Computed values

PbMg5SeTe5 (P3m1) / PBE / formation energy -0.81 eV per atom
rhombohedral scandium aluminate (#155), -0.75% biaxial strain in the (10-10) plane / PBE / lattice constant c 13.57 Å / density 3.917 g/cm³ / mean distance to the nearest neighbour 1.957 Å / shortest distance from Sc to its first shell of neighbours 2.014 Å / longest distance from Sc to its first shell of neighbours 2.224 Å / strain normal to the (10-10) plane 0.569 % [observed: unstrained ScAlO3 (perovskite, Pnma): density = 4.28 g/cm³]
CoF2 (P42/mnm) / PW91 / lowest optical phonon at the zone centre (negative if imaginary) 104.2 cm⁻¹
tetragonal Ba6 O2 Sn1 Zr1 (#123), +1% uniaxial strain along [001] / PET-MAD-S 1.6 (machine-learned potential) / energy relative to the unstrained cell 0.390 meV/atom / uniaxial stress, positive in tension 0.378 GPa
51R-SiC (R3m) / PBE / mean electron effective mass 0.49 electron masses [observed: SiC (phase not stated): electron mass = 0.6 m_e]
cubic perovskite barium ruthenate / PW91 / net magnetic moment 0.40 μB per atom [observed: saturation moment per atom = 0.16 μB (3C cubic perovskite)]
Pb2CGe (P3m1) / PBE / formation energy 0.77 eV per atom
cubic Br6 Cu1 K2 Pb1 (#225) / r2SCAN (remark: doubtful) / density of states within about 0.2 eV of the Fermi level 0.197 states/eV per atom